Simulation summary

| Compound | Symmetry | Case | observed | Theory | Remark | Result |
|---|---|---|---|---|---|---|
| HgCN2 | P21/c | +1.2% uniaxial strain along [001] | - | DD-RSH-CAM | - | calculated band gap 4.05 eV |
| Sc2Co3Ga | R-3m | at 2.5 GPa | - | r2SCAN meta-GGA | - | lattice constant a 4.978 Å; lattice constant c 11.44 Å; density 6.827 g/cm³; mean distance to the nearest neighbour 2.520 Å; shortest distance from Ga to its first shell of neighbours 2.388 Å; longest distance from Ga to its first shell of neighbours 2.388 Å |
| cerium carbide CeC2 | I4/mmm | - | volume 16.21 Å³/atom (diffraction) | mBEEF | - | volume 14.9 Å³/atom |
| CsLiSO4 | F-43m | - | - | r2SCAN meta-GGA | doubtful | hole mass (harmonic mean over directions) 2.885 m_e |